Computed values

According to DFT (PBEsol), WO3 in Pm-3m (+0.8% (111) biaxial strain) has a lattice constant a of 3.816 Å, a density of 6.929 g/cm³, a mean distance to the nearest neighbour of 1.908 Å, a shortest distance from W to its first shell of neighbours of 1.908 Å, a longest distance from W to its first shell of neighbours of 1.908 Å and a strain normal to the (111) plane of -0.952 %. Measurements on unstrained WO3 (P21/c) find a density of 7.16 g/cm³. Measurements on unstrained WO3 (Pm-3m) find a = 3.772 Å (powder).
According to r2SCAN meta-GGA, CsPbI2Br perovskite in P4/mmm has a lattice constant a of 6.365 Å, a lattice constant c of 5.928 Å, a density of 4.659 g/cm³ and a mean distance to the nearest neighbour of 3.328 Å.
At the r2SCAN meta-GGA level, HfTi2Nb2N5 in R3m shows a lattice constant a of 3.080 Å, a lattice constant c of 38.07 Å, a density of 8.442 g/cm³, a mean distance to the nearest neighbour of 2.174 Å, a shortest distance from N to its first shell of neighbours of 2.133 Å and a longest distance from N to its first shell of neighbours of 2.227 Å.
According to rev-vdW-DF2, alpha-HgI2 in P42/nmc has a lattice constant a of 4.432 Å, a lattice constant c of 12.44 Å, a density of 6.178 g/cm³ and a mean distance to the nearest neighbour of 2.845 Å. In experiments on it, a = 4.37 Å (tetragonal) and the density is 6.3 g/cm³ (α (red, tetragonal)).
According to DFT (PBEsol), HfCuTeSe in R3m (at 8 GPa) has a lattice constant a of 3.579 Å, a lattice constant c of 20.23 Å, a density of 9.959 g/cm³, a mean distance to the nearest neighbour of 2.582 Å and a mean distance from the Cu site to its 6 nearest neighbours of 2.596 Å.
According to DFT (PBEsol), Al3Ta3N8 in Pm has a lattice constant a of 7.893 Å, a lattice constant b of 3.304 Å, a lattice constant c of 7.991 Å, a density of 6.576 g/cm³, a mean distance to the nearest neighbour of 1.899 Å and a β of the conventional cell of 116.9 °.
At the DFT (PBEsol) level, HfGeO4 in Pmn21 (+1.6% (001) biaxial strain) shows a lattice constant a of 3.895 Å, a lattice constant b of 6.247 Å, a lattice constant c of 8.797 Å, a density of 4.889 g/cm³, a mean distance to the nearest neighbour of 1.832 Å and a shortest distance from Hf to its first shell of neighbours of 1.922 Å.
According to r2SCAN meta-GGA, CuRh2Se4 in Fd-3m (at 5 GPa) has a lattice constant a of 10.16 Å, a density of 7.421 g/cm³, a mean distance to the nearest neighbour of 2.374 Å, a shortest distance from Rh to its first shell of neighbours of 2.461 Å, a longest distance from Rh to its first shell of neighbours of 2.461 Å and a change in volume of -4.348 %. When CuRh2Se4 (spinel, Fd-3m) at ambient pressure is measured, a = 10.263 Å.
According to DFT (PBE), GdGa3O6 in Cm has a lattice constant a of 12.90 Å, a lattice constant b of 3.267 Å, a lattice constant c of 6.114 Å, a density of 6.080 g/cm³, a mean distance to the nearest neighbour of 1.924 Å and a β of the conventional cell of 101.5 °.
At the DFT (PBEsol) level, C40 CrSi2 (-1.2% uniaxial deformation along [0001]) shows a lattice constant a of 4.378 Å, a lattice constant c of 6.239 Å, a density of 5.202 g/cm³, a mean distance to the nearest neighbour of 2.433 Å, a shortest distance from Si to its first shell of neighbours of 2.433 Å and a longest distance from Si to its first shell of neighbours of 2.529 Å. Experimentally, unstrained CrSi2 (C40, P6222) has a density of 4910 kg/m³. Experimentally, unstrained CrSi2 (P6222) has a = 4.431, c = 6.364 Å (single crystal, XRD).
At the r2SCAN meta-GGA level, InB2Sb2As in P3m1 (at 6 GPa) shows a lattice constant a of 3.799 Å, a lattice constant c of 9.626 Å, a density of 6.279 g/cm³, a mean distance to the nearest neighbour of 2.229 Å and a mean distance from the B site to its 4 nearest neighbours of 2.264 Å.
According to DFT (PBE), perovskite-type Mn4C in Pm-3m (-2% (111) biaxial strain) (remark: doubtful) has a lattice constant a of 3.741 Å, a density of 7.359 g/cm³, a mean distance to the nearest neighbour of 2.019 Å, a shortest distance from Mn to its first shell of neighbours of 1.870 Å, a longest distance from Mn to its first shell of neighbours of 2.675 Å and a strain normal to the (111) plane of 1.431 %. Experimentally, unstrained Mn4C (Pm-3m) has a = 3.873 Å (X-ray powder diffraction).
According to DFT (PBE), L10 PtZn in P4/mmm has a lattice constant a of 2.875 Å, a lattice constant c of 3.538 Å, a density of 14.79 g/cm³, a mean distance to the nearest neighbour of 2.695 Å, a shortest distance from Zn to its first shell of neighbours of 2.695 Å and a longest distance from Zn to its first shell of neighbours of 2.875 Å. Experimentally, PtZn (P4/mmm) has a = 2.864, c = 3.51 Å (diffraction).
According to r2SCAN meta-GGA, InAlPSb in R3m (-2% (0001) biaxial strain) has a lattice constant a of 4.191 Å, a lattice constant c of 21.05 Å, a density of 4.582 g/cm³, a mean distance to the nearest neighbour of 2.473 Å, a shortest distance from P to its first shell of neighbours of 2.356 Å and a longest distance from P to its first shell of neighbours of 2.567 Å.
At the DFT (PBEsol) level, RuCoSi4 in R-3m (at 1.5 GPa) shows a lattice constant a of 3.731 Å, a lattice constant c of 20.16 Å, a density of 5.580 g/cm³, a mean distance to the nearest neighbour of 2.296 Å, a shortest distance from Si to its first shell of neighbours of 2.245 Å and a longest distance from Si to its first shell of neighbours of 2.721 Å.
According to DFT (PBE), Mg3Co2Ga7 in C2/c has a lattice constant a of 9.113 Å, a lattice constant b of 9.475 Å, a lattice constant c of 9.381 Å and a β of the conventional cell of 93.40 °. As measured, Mg3Co2Ga7 (C2/c) has a = 9.087, b = 9.46, c = 9.436 Å (single crystal, single-crystal X-ray diffraction, on the paper's own axes).
At the PBE+D3(BJ) level, As8Te9 in R-3m (-1.5% (0001) biaxial strain) shows a lattice constant a of 3.966 Å, a lattice constant c of 96.48 Å, a density of 6.624 g/cm³, a mean distance to the nearest neighbour of 2.813 Å, a shortest distance from As to its first shell of neighbours of 2.613 Å and a longest distance from As to its first shell of neighbours of 2.952 Å.
According to DFT (PBEsol), FeSb2 in I4/mcm has a lattice constant a of 6.282 Å, a lattice constant c of 5.666 Å, a density of 8.892 g/cm³, a mean distance to the nearest neighbour of 2.739 Å, a shortest distance from Sb to its first shell of neighbours of 2.739 Å and a longest distance from Sb to its first shell of neighbours of 3.514 Å. Measurements on FeSb2 (loellingite, Pnnm) find a density of 8.16 g/cm³ (298 K).
At the DFT (PBEsol) level, ordered GaAs0.75Sb0.25 in Amm2 shows a lattice constant a of 4.086 Å, a lattice constant b of 8.181 Å, a lattice constant c of 11.56 Å, a density of 5.375 g/cm³ and a mean distance to the nearest neighbour of 2.475 Å.
At the DFT (PBEsol) level, Ag2ZnSnTe4 in I-4 shows a lattice constant a of 6.339 Å, a lattice constant c of 12.41 Å, a density of 6.062 g/cm³ and a mean distance to the nearest neighbour of 2.680 Å.
At the DFT (PBEsol) level, CoNiGeSi in Pmm2 (+2.4% (010) biaxial strain) shows a lattice constant a of 3.040 Å, a lattice constant b of 3.227 Å, a lattice constant c of 4.868 Å, a density of 7.592 g/cm³, a mean distance to the nearest neighbour of 2.372 Å and a shortest distance from Ni to its first shell of neighbours of 2.361 Å.
According to DFT (PBEsol), La2CoO4 in I4/mmm (-1% (001) biaxial strain) has a lattice constant a of 3.729 Å, a lattice constant c of 12.77 Å, a density of 7.493 g/cm³, a mean distance to the nearest neighbour of 2.123 Å, a shortest distance from Co to its first shell of neighbours of 1.865 Å and a longest distance from Co to its first shell of neighbours of 1.865 Å.
According to DFT (PBE), LaNi4As2 in P42/mnm has a lattice constant a of 7.445 Å and a lattice constant c of 3.801 Å.
According to DFT (PBEsol), FeVO4 in Cmmm has a lattice constant a of 6.270 Å, a lattice constant b of 6.306 Å, a lattice constant c of 2.758 Å, a density of 5.202 g/cm³ and a mean distance to the nearest neighbour of 1.867 Å. Experiment gives FeVO4 (P-1) a density of 3650 kg/m³.
According to DFT (PBEsol), AlAsO4 in I-4 (-3% uniaxial deformation along [001]) has a lattice constant a of 5.179 Å, a lattice constant c of 7.338 Å, a density of 2.800 g/cm³, a mean distance to the nearest neighbour of 1.706 Å, a shortest distance from As to its first shell of neighbours of 1.696 Å and a longest distance from As to its first shell of neighbours of 1.696 Å. Experimentally, unstrained AlAsO4 (trigonal, P3121) has a density of 3.25 g/cm³ (298 K).
At the DFT (PBEsol) level, ScAlO3 in R3c (at 2 GPa) shows a lattice constant a of 5.058 Å, a lattice constant c of 13.06 Å, a density of 4.129 g/cm³, a mean distance to the nearest neighbour of 1.907 Å, a shortest distance from O to its first shell of neighbours of 1.871 Å and a longest distance from O to its first shell of neighbours of 2.196 Å. Experimentally, ScAlO3 (perovskite, Pnma) at ambient pressure has a density of 4.28 g/cm³.
At the DFT (PBEsol) level, ordered Si0.5Ge0.5 in Imm2 (-2.25% (100) biaxial strain) shows a lattice constant a of 3.988 Å, a lattice constant b of 11.51 Å, a lattice constant c of 5.424 Å, a density of 4.031 g/cm³, a mean distance to the nearest neighbour of 2.345 Å and a shortest distance from Ge to its first shell of neighbours of 2.369 Å.
According to DFT (PBEsol), In2AsSb in R3m (+1% uniaxial strain along [1-100]) has a lattice constant a of 4.491 Å, a lattice constant c of 43.63 Å, a density of 5.615 g/cm³, a mean distance to the nearest neighbour of 2.700 Å, a shortest distance from In to its first shell of neighbours of 2.633 Å and a longest distance from In to its first shell of neighbours of 2.830 Å.
According to PBE+U, KLa2VO6 in C2/m has a lattice constant a of 12.67 Å, a lattice constant b of 5.728 Å, a lattice constant c of 8.838 Å and a β of the conventional cell of 105.7 °.
According to DFT (PBEsol), In3ScO6 in R3 (-2.25% (0001) biaxial strain) has a lattice constant a of 5.341 Å, a lattice constant c of 14.86 Å, a density of 6.587 g/cm³, a mean distance to the nearest neighbour of 2.083 Å, a shortest distance from O to its first shell of neighbours of 2.046 Å and a longest distance from O to its first shell of neighbours of 2.256 Å.
According to DFT-LDA, YScTa2O8 in C2 has a lattice constant a of 6.785 Å, a lattice constant b of 10.58 Å, a lattice constant c of 4.957 Å, a density of 7.713 g/cm³, a mean distance to the nearest neighbour of 1.949 Å and a β of the conventional cell of 131.0 °.
According to DFT (PBE), GeTiCSn in Pmm2 has a lattice constant a of 3.458 Å, a lattice constant b of 3.488 Å, a lattice constant c of 6.530 Å, a density of 5.296 g/cm³, a mean distance to the nearest neighbour of 2.224 Å and a shortest distance from C to its first shell of neighbours of 2.023 Å.